Computed values

We ran r²SCAN on FePO4 (iron phosphate) (space group Cmcm) (↑↓↑↓ spin stacking of (001) planes) and found that its largest atomic spin magnetic moment is 4.155 Bohr magnetons and its energy difference E − E(FM start) is -37.89 meV per Fe atom. As measured, FePO4 (Pnma) has an ordered moment of 4.15 μB (for Fe, at 2 K, by neutron diffraction, on a powder).

We ran PBEsol on CoRhAs (space group P-62m) (at 4 GPa) and found that its calculated band gap is 0.0 eV.

We ran PBE+D3(BJ) on VSnTe4 (space group P3m1) (spin polarisation off) and found that its N(E) within ~0.4 eV of E_F is 0.931 states/eV per atom and its ΔE with respect to the FM-initialized state is 220.2 meV per V atom.

We ran PET-OMat-S (machine-learned potential) on Hf4ZrN5 (space group R-3m) and found that its bulk modulus is 249 GPa.

We ran PBE+D3(BJ) on Au2Cu2InSn (space group I4mm) (+1.12% shear strain between [110] and [001]) and found that its calculated band gap is 0.0 eV.

We ran r²SCAN on LaGdO3 (lanthanum gadolinium oxide) (space group P3m1) and found that its total magnetic moment per atom is 1.4 μ_B/atom.

We ran MACE-MPA-0 (machine-learned potential) on NbV4C3 (space group P63/mmc) (at a pressure of 5 GPa) and found that its volume is 11 Å³ per atom.

We ran PET-MAD-S 1.6 (machine-learned potential) on SnGe3 (space group R3m) (+2% biaxial strain in the (11-20) plane) and found that its volume is 27 Å³ per atom.

When SnPbO2 (space group Cmc21) (+3% equibiaxial strain in (001)) is calculated with vdW-DF-C09, the volume is 18 Å³ per atom.

When Ru3Ni5Ge2Si2 (space group P3m1) is calculated with PBE (remark: doubtful: it includes the strain energy of another functional's geometry), the ΔH_f is -0.3 eV/atom.

We ran LDA on BaHgO2 (space group R-3m) (ε_[1-100] = +2.4%, uniaxial) and found that its electron effective mass m* is 0.55 m0.

We ran LDA on PdPtSbSn (space group P3m1) (lattice fixed to that of PdPtSbBi) and found that its N(E) within ~0.2 eV of E_F is 0.459 states/eV per atom and its average Fermi velocity is 7.113 10⁵ m/s.